Simulation summary

Compound, Symmetry, System, Theory, Remark, Result, experiment
manganese telluride (MnTe), P6_3/mmc, under biaxial strain of +3% in the (11-20) plane, DFT (PBEsol), -, Fermi-surface average of v_F 3.340 10⁵ m/s; largest on-site spin moment 3.709 μ_B; strain-induced change in total energy 7.469 meV/atom; direction-averaged in-plane stress σ_ip (positive for tension) 2.239 GPa, "MnTe (P63/mmc): ordered moment 4.62 μB (for Mn, at 2 K, by neutron diffraction, on a single crystal)"
SnInAg, Cm, under biaxial strain of +2% in the (010) plane, DFT (r2SCAN), doubtful, Fermi-surface average of v_F 10.40 10⁵ m/s, -
ordered Hf0.5Zr0.5N, P-6m2, "ε_[1-100] = +0.5%, uniaxial", DFT (PBE), doubtful, Fermi-surface average of v_F 4.597 10⁵ m/s, -
tricopper silicide (Cu3Si), P-6m2, -, DFT (PBEsol), doubtful, Fermi-surface average of v_F 7.706 10⁵ m/s, -
Bi2GaTl, P3m1, keeping the InGaBi2 lattice, SCAN, doubtful, Fermi-surface average of v_F 3.486 10⁵ m/s, -
dhcp aluminum, -, -, PBE+SOC, doubtful, Fermi-surface average of v_F 12.60 10⁵ m/s, -
L12 Pt3Ag, Pm-3m, -, r2SCAN+rVV10, doubtful, Fermi-surface average of v_F 4.160 10⁵ m/s, -
thallium gallium telluride (TlGaTe2), R-3m, -, DFT (r2SCAN), doubtful, Fermi-surface average of v_F 6.855 10⁵ m/s, -
SnCa, Cmcm, -, revPBE+D3(BJ), doubtful, Fermi-surface average of v_F 3.859 10⁵ m/s, -
ordered Mg0.5Cd0.5Te, R-3m, -, LDA (VWN), -, Fermi-surface average of v_F 4.131 10⁵ m/s, -
ordered InSb0.5As0.5, P4mm, -, PBE+D3(BJ), -, Fermi-surface average of v_F 5.538 10⁵ m/s, -
Sn2AsBr, Amm2, pressurized to 1 GPa, DFT-LDA, -, Fermi-surface average of v_F 4.954 10⁵ m/s, -
α-scandium, -, -, DFT-LDA, doubtful, Fermi-surface average of v_F 2.443 10⁵ m/s, -
Mo2Ni, I4/mmm, keeping the TiMo2 lattice, DFT-LDA, doubtful, Fermi-surface average of v_F 1.973 10⁵ m/s, -
L21 Co2FeGe, -, -, DFT (r2SCAN), -, Fermi-surface average of v_F 9.778 10⁵ m/s; largest on-site spin moment 3.103 μ_B, -
FeNi3, Fm-3m, -, DFT (PBE), -, Fermi-surface average of v_F 2.473 10⁵ m/s; largest on-site spin moment 2.879 μ_B; energy relative to the Pm-3m phase 114.8 meV/atom, "FeNi3 (Cu3Au type, Pm-3m): ordered moment 2.97 μB (for Fe, ordered, neutron diffraction)"
body-centered cubic gold, -, -, rSCAN, -, Fermi-surface average of v_F 14.68 10⁵ m/s, -
AuPd, R-3m, under biaxial strain of +0.5% in the (0001) plane, DFT (PBE), -, Fermi-surface average of v_F 5.002 10⁵ m/s, -
L11 CuNi, -, -, WC, -, Fermi-surface average of v_F 3.631 10⁵ m/s, -
CoCu3, Cmmm, -, DFT-LDA, -, Fermi-surface average of v_F 3.807 10⁵ m/s; spin polarization around the Fermi energy -47.70 %; largest on-site spin moment 1.306 μ_B, -
SnZn2Cd, F-43m, -, RPBE, -, Fermi-surface average of v_F 10.24 10⁵ m/s, -
TiNi3, Pm-3m, on the lattice of FeNi3, revPBE, -, Fermi-surface average of v_F 2.597 10⁵ m/s; largest on-site spin moment 0.000 μ_B, -
GaCuAg, R3m, -, DFT-LDA, -, Fermi-surface average of v_F 10.26 10⁵ m/s, -
SnPd3, P-6m2, -, DFT (PBE), -, Fermi-surface average of v_F 4.040 10⁵ m/s, -
ZnPdMg2, P4/mmm, "ε_[001] = +0.5%, uniaxial", DFT-LDA, doubtful, Fermi-surface average of v_F 9.595 10⁵ m/s, -
Eu2SeTe, P4/mmm, -, DFT (PBE), -, Fermi-surface average of v_F 1.459 10⁵ m/s; largest on-site spin moment 6.791 μ_B, -
HfN, P63/mmc, -, DFT-LDA, doubtful, Fermi-surface average of v_F 5.041 10⁵ m/s, -
hcp Zn, P63/mmc, -, WC+SOC, -, Fermi-surface average of v_F 14.57 10⁵ m/s, -
RhAl3, Pm-3m, -, DFT (PBE), doubtful, Fermi-surface average of v_F 5.770 10⁵ m/s, -
3R-LiTiS2, R-3m, -, DFT (PBE), -, "Fermi-surface average of v_F 3.166 10⁵ m/s; Drude ħω_p (rms average over x, y and z) 3.550 eV; ħω_p,ab 4.264 eV; Drude ħω_p (c-axis component) 1.196 eV; bulk resistivity × MFP, directional mean 14.09 10⁻¹⁶ Ω m²; ab-plane ρ × λ 9.802 10⁻¹⁶ Ω m²", -
Se, Pmma, +2.4% biaxial strain in the (100) plane, vdW-DF2, doubtful, Fermi-surface average of v_F 8.622 10⁵ m/s, -
AlInNSb, P3m1, [11-20]–[1-100] shear strain: +4.5%, DFT (PBEsol), doubtful, Fermi-surface average of v_F 4.411 10⁵ m/s; strain-induced change in total energy 1.676 meV/atom, -